Computed values

Formula & Space group & System & Functional & Remark & Result & lab value \\
\hline
Li₃LaAs₂ & #164 & - & r²SCAN & - & lowest optical phonon frequency at Γ (imaginary shown as negative) 106.6 cm^-1 & - \\
GaAl₄As₂Bi₃ & #119 & - & PET-OMAD-S (machine-learned potential) & - & atomic volume 28.0 Å³/atom & - \\
In2Ga3As4Sb & R3m & +2% biaxial strain in the (0001) plane & GFN1-xTB (tight binding) & - & strain energy 5.803 meV/atom; mean in-plane normal stress in the tension-positive convention 1.728 GPa & - \\
monoclinic ZrO₂ & #14 & uniaxial strain ε = -1.2% along [010] & r²SCAN & - & unit cell dimension a 5.181 Å; b lattice parameter 5.163 Å; c-axis length 5.368 Å; theoretical density 5.781 g/cm^3; mean distance to the closest neighbouring atom 2.079 Å; smallest first-neighbour distance of zirconium 2.043 Å & ZrO2 (P21/c): a = 5.147, b = 5.205, c = 5.319 Å (powder XRD, on the paper's own axes); unstrained ZrO2 (monoclinic, P21/c): density 5.65 g/cm³ \\
TeO₂ & #43 & +4.5% shear deformation between [100] and [010] & r²SCAN & - & lowest optical phonon frequency at Γ (imaginary shown as negative) 136.8 cm^-1 & - \\
Sb₂SSeTe & #11 & - & HLE16 & doubtful & average electronic part of the relative permittivity 16.40; n∞ (orientational average) 4.050 & - \\
ScHfIrPd & #216 & - & rSCAN & - & ΔHf -0.96 eV/atom & - \\
HgZn2S3 & Imm2 & - & PET-MAD-S 1.6 (machine-learned potential) & - & atomic volume 21.5 Å³/atom & - \\
Ba4SiGeS4Se4 & Pm & +1.5% uniaxial strain along [010] & DD-RSH-CAM & - & calculated energy gap 3.91 eV & - \\
Ca3ZnO4 & Cmmm & -0.8% uniaxial strain along [001] & PBEsol & - & lowest optical phonon frequency at Γ (imaginary shown as negative) -60.10 cm^-1; average electronic part of the relative permittivity 4.257; n∞ (orientational average) 2.063 & - \\
Mg₂HfO₄ & #12 & -2.25% biaxial strain in (100), no Poisson relaxation & r²SCAN50 & - & calculated smallest valence-to-conduction band gap at the same k-point 8.977 eV & - \\
Zn2GaPN4 & I-4 & - & PET-MAD-S 1.6 (machine-learned potential) & - & ΔHf -0.63 eV/atom & - \\
Li₂GeSe₃ & #44 & (001) in-plane biaxial strain of +2% & LDA & - & calculated smallest valence-to-conduction band gap at the same k-point 0.636 eV & - \\
HfSi₅C₆ & #146 & - & DD-r²SCANH & - & calculated energy gap 2.41 eV & - \\
Nb₂VCu₂ & #69 & - & r²SCAN & - & density of electronic states g(E) within roughly 0.4 eV on either side of the Fermi level 0.635 states/eV per atom & - \\
MgPd₂As & #225 & lattice fixed to that of MgPd₂Sb & LDA & - & density of electronic states g(E) within roughly 0.2 eV on either side of the Fermi level 0.379 states/eV per atom; Fermi-surface average of vF 5.578 10⁵ m/s & - \\
ZrCoBi & #216 & uniaxial strain ε = +1% along [110] & r²SCAN & without LO-TO splitting & top zone-centre optical mode 218 cm^-1 & - \\
GaAl₃N₄ & #38 & - & r²SCAN & without LO-TO splitting & top zone-centre optical mode 741 cm^-1 & - \\
MgAsTe & #31 & - & r²SCAN & - & ΔHf -0.39 eV/atom & - \\
Tl3H2F & Immm & at 1.5 GPa & LDA & - & density of electronic states g(E) within roughly 0.2 eV on either side of the Fermi level 0.161 states/eV per atom & - \\
Cu2Ga2Se3S & C2 & - & r²SCAN+D3(BJ)-ATM & - & harmonic average of the effective mass of holes over crystal directions 0.288 m₀; ΔE_mix vs. I4̄2d CuGaSe₂ and I4̄2d CuGaS₂ 3.794 meV/atom & - \\
NbOCl₂Br & #12 & under 2 GPa & r²SCAN+D3(BJ) & - & atomic volume 22.0 Å³/atom & - \\
ZrSnPtS₆ & #156 & - & PET-OMAD-S+D3(BJ) (machine-learned potential) & doubtful: it relaxed to a cell whose proportions differ from the given one's by over 8% & c44 23.64 GPa; νH 0.254 & - \\
rock-salt SrO & Fm-3m & -0.8% biaxial strain in the (001) plane & LDA & - & static dielectric constant ε0 17.9 & unstrained SrO (Fm-3m): static permittivity 13 \\